Computed values

* BaAg2SiSe4 [I-42m], +1.5% biaxial strain in the (001) plane, other dimensions held: DFT-PBEsol energy relative to the unstrained cell 4.748 meV/atom, mean in-plane stress, positive in tension 1.926 GPa
* sodium orthophosphate [I-42m]: DFT (LDA) volume 13.0 Å³/atom
* fct iron platinum: DFT-HSE06 density of states within about 0.2 eV of the Fermi level 0.414 states/eV per atom, spin polarisation near the Fermi level -48.00 %, largest spin moment on one atom 3.494 μB; vs lab value: ordered moment 2.8 μB (for Fe, by neutron diffraction, on a bulk sample)
* VRuIrGa [F-43m], at 4.5 GPa: MACE-MPA-0 (machine-learned potential) (remark: without LO-TO splitting) highest zone-center phonon frequency 234 cm-1
* Rb2NaIrCl6 [I4/m]: DFT-PBEsol bulk modulus 24 GPa
* NbAgCo4 [F-43m]: LDA (VWN) density of states within about 0.2 eV of the Fermi level 1.467 states/eV per atom, spin polarisation near the Fermi level -54.02 %, largest spin moment on one atom 0.744 μB
* NbRh [P4/mmm], -0.8% biaxial strain in the (100) plane: DFT (LDA) density of states within about 0.2 eV of the Fermi level 0.790 states/eV per atom, mean Fermi velocity 6.243 10⁵ m/s, energy relative to the unstrained cell 2.708 meV/atom, mean in-plane stress, positive in tension -3.720 GPa
* KLi2P [R3m]: PBEsol+SOC (remark: doubtful) hole mass (harmonic mean over directions) 0.585 m_e